First-principles data

We ran HSE06 on monoclinic ordered PbTe0.5Se0.5 (Pm) and found that its calculated band gap is 0.75 eV. Experimentally, PbTe0.5Se0.5 (alloy, Fm-3m) has a band gap of 0.3 eV (300 K, optical gap).
When monoclinic Bi3SbI4 (Cm) is calculated with HSE06, the calculated band gap is 1.26 eV.
We ran HSE06 on La2Ti2O7 (Cmc21) and found that its calculated band gap is 4.44 eV. As measured, La2Ti2O7 (monoclinic perovskite, P21) has a band gap of 3.8 eV.
When rhombohedral Cs2NaAcI6 (R-3) is calculated with HSE06, the calculated band gap is 4.76 eV.
When tetragonal potassium hexachlororuthenate(IV) (I4/mmm) is calculated with r2SCAN+rVV10, the calculated band gap is 0.34 eV.
When rhombohedral manganese metasilicate (R-3) is calculated with r2SCAN+U, the calculated band gap is 4.23 eV.
We ran HSE06 on monoclinic RbAgCu2I4 (P2) and found that its calculated band gap is 3.22 eV.
We ran HSE06 on orthorhombic Ba3Ti2O7 (Fmm2) and found that its calculated band gap is 3.87 eV.
When rhombohedral LiTaWO6 (R3) is calculated with DD-r2SCANH with spin-orbit coupling, the calculated band gap is 6.33 eV.
When K3YIr2O9 (P-3m1) is calculated with HSE06, the calculated band gap is 1.68 eV.
When orthorhombic ordered K1.5Li0.5O (Ibam) is calculated with HSE06, the calculated band gap is 3.47 eV.
When SbSI (I41md) is calculated with r2SCAN, the calculated band gap is 1.79 eV. In the lab, SbSI (phase not stated) shows a band gap of 2.0 eV (approximate value).
We ran r2SCAN+rVV10 on monoclinic NaLiGeS3 (P2_1) and found that its calculated band gap is 2.97 eV.
We ran r2SCAN on hexagonal LaNiGa (P-62m) and found that its calculated band gap is 0.00 eV.
We ran r2SCAN+rVV10 on Na3ScCl6 (P21/c) and found that its calculated band gap is 4.47 eV.
We ran r2SCAN on hexagonal NaAlTiO4 (P-6) and found that its calculated band gap is 2.68 eV.
When tetragonal barium hexafluorohafnate (P4_2/mcm) is calculated with HSE06, the calculated band gap is 9.58 eV.
We ran HSE06 on cubic WSBr (F-43m) and found that its calculated band gap is 1.93 eV.
We ran GW (G0W0@r2SCAN) on tetragonal Li2MgI4 (I-4) (start: r²SCAN) and found that its calculated band gap is 6.30 eV.
When hexagonal ordered Ba0.5Sr0.5O (P6_3/mmc) is calculated with evGW0, the calculated band gap is 5.04 eV.
When monoclinic LuYCl3 (C2/m) is calculated with HSEsol, the calculated band gap is 1.28 eV.
When orthorhombic WB6 (Pnnm) is calculated with PBE, the calculated band gap is 0.00 eV.
We ran HSE06 on orthorhombic RbCaI3 (Pnma) and found that its calculated band gap is 4.53 eV.
We ran r2SCAN on rhombohedral CaLa2ZrO6 (R3) and found that its calculated band gap is 4.64 eV.